Calculated properties

r²SCANh gives NaBa31Ti7PN32 (P1, triclinic) a V/N of 20.9 Å³/atom. DFT-r2SCAN predicts that Cs6Cu3FeTa2Se4S8 (Fddd, orthorhombic) has a bulk modulus K of 18 GPa. DFT-r2SCAN predicts that NaScSnO4 (Pmc21, orthorhombic) has a calculated minimum direct energy gap of 2.66 eV. DFT-r2SCAN gives Pd2InAl (P4/mmm) a decomposition energy ΔEd (compound minus competing phases) of 14 meV per atom and an electronic density of states at the Fermi level N(EF) of 0.31 per eV per atom. DFT-r2SCAN predicts that pyrite-type silicon(IV) oxide has a V/N of 7.3 Å³/atom. In the lab, SiO2 (P3221) shows a volume of 12.56 Å³/atom (diffraction). DFT-r2SCAN gives LaYMgO4 (Pnma, orthorhombic) a formation energy from the elements of -3.39 eV/atom. r²SCAN+rVV10 predicts that HgZn2Be2Te5 (I-4m2, tetragonal) has a V/N of 27.1 Å³/atom. DFT-r2SCAN predicts that Sr6Zr2SnO10S2 (P-1, triclinic) has a calculated energy gap of 3.29 eV. DFT-r2SCAN gives Al7CrTa16O48 (Cmmm, orthorhombic) a formation energy from the elements of -3.04 eV/atom. DFT-r2SCAN gives Cr5Te6 (R-3, rhombohedral) a formation energy from the elements of -0.44 eV/atom. DFT-r2SCAN gives LiCu6O8 (P-1) a formation energy from the elements of -0.81 eV/atom. r²SCAN+U predicts that SnV2O7 (Pa-3, cubic) has a V/N of 16.9 Å³/atom. DFT-HSE06 predicts that Ca5Pb2O8 (Immm) has a V/N of 15.3 Å³/atom. DFT-r2SCAN predicts that Sc2ReSi2 (C2/m) has a G of 71 GPa and an elastic modulus of 180 GPa. DFT-r2SCAN gives NaTa12Nb4W5TeSe (P4mm) a total magnetic moment per atom of 0.00 μ_B/atom. DFT-r2SCAN predicts that La3Th2Ge3 (P63/mcm) has a total magnetic moment per atom of 0.31 μ_B/atom. DFT-r2SCAN predicts that SrLa2Al3O9 (P4/mmm, tetragonal) (remark: the magnetic order is undecided) has a total magnetic moment per atom of 0.07 μ_B/atom. HSE06+D3 gives SrIn2Se4 (R-3m, rhombohedral) a V/N of 29.4 Å³/atom. DFT-r2SCAN gives NaY11Zr3TcO24 (P1, triclinic) (remark: the magnetic order is undecided) a total magnetic moment per atom of 0.03 μ_B/atom. r²SCAN+rVV10 gives Cs2Sc11In6 (R-3m, rhombohedral) a formation energy from the elements of -0.35 eV/atom. DFT-r2SCAN gives Ni6Zn5As2 (R-3m) a total magnetic moment per atom of 0.00 μ_B/atom. r²SCAN+rVV10 gives La5Ag2Sb (I4/mcm, tetragonal) a theoretical density of 7.03 g/cc, a decomposition energy ΔEd (compound minus competing phases) of 39 meV per atom, an E_coh of 4.28 eV/atom and an electronic density of states at the Fermi level N(EF) of 0.99 per eV per atom. DFT-r2SCAN predicts that NbSiBi (P4/nmm, tetragonal) has a theoretical density of 9.33 g/cc, a decomposition energy ΔEd (compound minus competing phases) of 214 meV per atom, an E_coh of 4.68 eV/atom and an electronic density of states at the Fermi level N(EF) of 0.28 per eV per atom. r²SCAN+rVV10 gives the (001) surface of Na4W11Si18 (I4/mmm) a vacuum work function of 3.31 eV. r²SCAN+rVV10 predicts that KLa7Pt2Rh2Te6 (P-3m1, trigonal) has a theoretical density of 7.17 g/cc, a decomposition energy ΔEd (compound minus competing phases) of 35 meV per atom, an E_coh of 5.35 eV/atom and an electronic density of states at the Fermi level N(EF) of 0.52 per eV per atom. DFT-r2SCAN predicts that a (151) slab of Cu5Au4Si (Cmmm, orthorhombic) has a surface energy of 1.15 J/m2. DFT-r2SCAN gives FeCoAlB (F-43m, cubic) a total magnetic moment per atom of 0.00 μ_B/atom. DFT-r2SCAN gives a dilute Cu impurity in Co5Ni (P-62m, hexagonal) a solution enthalpy ΔH_sol of copper of 0.34 eV, a heat of solution of copper at its solubility limit of 0.34 eV, a Cu solute misfit volume ΔV of 1.1 Å3 and a ΔH_sol(saturation) − ΔH_sol(elemental reference) of 0.00 eV. r²SCAN+rVV10 gives Bi3In2O2F11 (Pnma, orthorhombic) a G of 34 GPa and an elastic modulus of 90 GPa. DFT-r2SCAN gives Sc3C2Br (P-3m1, trigonal) a theoretical density of 4.18 g/cc, a decomposition energy ΔEd (compound minus competing phases) of -57 meV per atom and an E_coh of 5.83 eV/atom. DFT-r2SCAN predicts that ordered Hf0.8Zr0.2N (I4/m, tetragonal) has a G of 162 GPa and an elastic modulus of 407 GPa. HSE06 with spin-orbit coupling gives CuZn2GaTe4 (I-4, tetragonal) a calculated energy gap of 1.21 eV.